r2SCAN+SOC predicts that AsNpTe (space group P4/nmm) (+3% uniaxial strain along [001], other dimensions held) has a density of states within about 0.2 eV of the Fermi level of 0.937 states/eV per atom, a largest spin moment on one atom of 3.484 μB and a largest orbital moment on one atom, in size of 2.113 μB. PET-OMAD-S+D3(BJ) (machine-learned potential) predicts that PtSSe3Sn (space group Cm) (remark: doubtful: it relaxed to a cell whose proportions differ from the given one's by over 8%; without LO-TO splitting) has a highest zone-center phonon of 296 cm⁻¹. DFT-LDA gives PdRuSc2 (space group Fm-3m) (remark: doubtful: it includes the strain energy of another functional's geometry) a formation energy of -0.77 eV per atom. GGA-PBEsol predicts that GaNb2 (space group I4/mmm) (on the lattice of Nb2Sn) (remark: doubtful: differences from other cells or methods may come from unequal k-meshes, smearings or other settings) has a shear modulus (Hill average) of 44.97 GPa, a Young's modulus (Hill average) of 117.6 GPa, an elastic constant C11 of 164.2 GPa, an elastic constant C12 of 92.47 GPa, an elastic constant C13 of 64.79 GPa and an elastic constant C33 of 151.6 GPa. DFT-LDA predicts that SO2 (space group I41/amd) has a volume of 10.5 Å³ per atom. As measured, SO2 (Aea2) has a volume of 18.45 Å³/atom (143 K, diffraction). PET-MAD-S 1.6 (machine-learned potential) predicts that Nb2Se10Sn3 (space group C2/m) (remark: doubtful: it includes the strain energy of another functional's geometry) has a formation energy of -0.59 eV per atom. PET-MAD-S 1.6 (machine-learned potential) gives RuSn2 (space group Fm-3m) a bulk modulus of 106 GPa. GGA-PBEsol gives CaCdHP (space group P63mc) (+2% biaxial strain in the (0001) plane, other dimensions held) an energy relative to the unstrained cell of 6.385 meV/atom and a mean in-plane stress, positive in tension of 2.763 GPa. SevenNet-0 (machine-learned potential) predicts that Hf4MgN2Se (space group P-6m2) (remark: without LO-TO splitting) has a highest zone-center phonon of 394 cm⁻¹. r²SCAN gives MnRu5Al4 (space group P4/mmm) a magnetic moment of 0.20 μB per atom. HSE gives β-Ag3O4V a formation energy of -1.15 eV per atom. r²SCAN gives higher manganese silicide Mn4Si7 (+1.6% uniaxial strain along [001], other dimensions held) a mean distance to the nearest neighbour of 2.300 Å, a shortest distance from Si to its first shell of neighbours of 2.272 Å and a longest distance from Si to its first shell of neighbours of 2.880 Å. EAM (force field) gives CoFe3Ni4Pt4 (space group Pmm2) a bulk modulus of 192 GPa. r²SCAN predicts that AuBi3Na2S8Zr (space group C2/m) has a theoretical band gap of 0.52 eV. MVS gives NbSe2 (space group P63/mmc) (-3% uniaxial strain along [1-100]) a density of states within about 0.4 eV of the Fermi level of 0.579 states/eV per atom. r²SCAN predicts that CKNO (space group R3m) (remark: doubtful) has a hole mass (harmonic mean over directions) of 2.765 m_e.